Computed values

Task: estimate the DFT (PBEsol) result for Ga<sub>2</sub>Al<sub>5</sub>P<sub>4</sub>As<sub>3</sub> (No. 160) (+1.5% equibiaxial strain in (10-10)).
Answer: volume 21.8 Å^3/atom

Q: What does BEEF-vdW give for LiYbO2 (R-3m)?
A: The volume is 11.8 Å^3/atom.

Q: What does CHGNet 0.3.0 (machine-learned potential) give for HfTaO<sub>4</sub> (No. 129) (pressure: 5 GPa)?
A: The volume is 10.5 Å^3/atom.

Task: estimate the hybrid DFT (HSE06) result for La4Ti3O12 (R-3).
Answer: volume 12.2 Å^3/atom
When La4Ti3O12 (R-3) is measured, the volume is 12.33 Å³/atom (diffraction).